Calculations on a Li atom occupying a Ni lattice site (Li_{Ni}) (site 1 of 2) in nickel zirconium titanium oxide Ni₂ZrTiO₆ (space group R3) (1-in-8 replacement) with PBE (remark: doubtful) yield a theoretical largest spacing between adjacent energy levels near the Fermi level of 1.036 eV and a theoretical electronic gap between occupied and empty levels of 0.000 eV. With HSE06@PBE, we obtain for a neutral O-site vacancy (V_{O}) in rutile germanium dioxide (24-site supercell) a theoretical largest spacing between adjacent energy levels near the Fermi level of 2.380 eV and a theoretical electronic gap between occupied and empty levels of 2.380 eV. Experiment gives undoped GeO2 (rutile, P42/mnm) an optical gap of 5.35 eV (direct-allowed transition). Calculations on Ge substituting for Ga in Al3GaO6 (space group Cm) (1 in 4) with r2SCAN yield a theoretical largest spacing between adjacent energy levels near the Fermi level of 2.815 eV and a theoretical electronic gap between occupied and empty levels of 0.364 eV. As measured, Al3GaO6 (alloy, R-3c) has a band gap of 7.88 eV (film, XPS energy-loss onset). Calculations on HfZrSi₂O₈ (space group Cm) with HSE06@PBE yield a theoretical largest spacing between adjacent energy levels near the Fermi level of 6.199 eV and a theoretical electronic gap between occupied and empty levels of 6.199 eV. With HSE06@PBE, we obtain for a Se atom occupying a Te lattice site (Se_{Te}) (site 6 of 7) in GeBi₃SbTe₇ (space group P3m1) (1-in-21 replacement) a theoretical largest spacing between adjacent energy levels near the Fermi level of 0.550 eV and a theoretical electronic gap between occupied and empty levels of 0.550 eV. Calculations on a neutral Cr-site vacancy (V_{Cr}) in chromium iron oxide CrFeO₃ (space group R3̄) (40-site supercell) with PBEsol0 (remark: doubtful) yield a theoretical largest spacing between adjacent energy levels near the Fermi level of 2.478 eV. In the lab, undoped CrFeO3 (alloy, R-3c) shows a band gap of 1.67 eV (diffuse reflectance at room temperature). Calculations on WSSe (space group P6̄m2) with r2SCAN yield a theoretical largest spacing between adjacent energy levels near the Fermi level of 0.935 eV and a theoretical electronic gap between occupied and empty levels of 0.935 eV. As measured, WSSe (P3m1) has an optical gap of 1.89 eV (film, 1 layer, 4 K, reflectance contrast and photoluminescence). Calculations on delafossite copper indium oxide with HSE06 yield a theoretical largest spacing between adjacent energy levels near the Fermi level of 1.732 eV and a theoretical electronic gap between occupied and empty levels of 1.732 eV. With PBEsol, we obtain for MgZn5O6 (space group P3m1) a theoretical largest spacing between adjacent energy levels near the Fermi level of 0.898 eV and a theoretical electronic gap between occupied and empty levels of 0.898 eV. With PBEsol, we obtain for a neutral Ag vacancy in AgAuO (space group Cmme) (24-atom cell) a theoretical largest spacing between adjacent energy levels near the Fermi level of 0.687 eV and a theoretical electronic gap between occupied and empty levels of 0.000 eV. Calculations on the neutral W self-interstitial (Wᵢ) in α-tungsten trioxide (space group P4/nmm) (32-site supercell) with PBEsol (remark: doubtful: the moment doesn't fit the electron count, so bands are partly filled on this k-mesh) yield a theoretical largest spacing between adjacent energy levels near the Fermi level of 0.892 eV and a theoretical electronic gap between occupied and empty levels of 0.000 eV. In experiments on undoped WO3 (phase not stated), the band gap is 2.7 eV (indirect, approximate). Calculations on cesium bromide (space group I4/mmm) (-1.5% biaxial strain in the (001) plane) with HSE06 yield a theoretical largest spacing between adjacent energy levels near the Fermi level of 5.452 eV and a theoretical electronic gap between occupied and empty levels of 5.452 eV. In experiments on unstrained CsBr (Pm-3m), the band gap is 7.5 eV (mean value).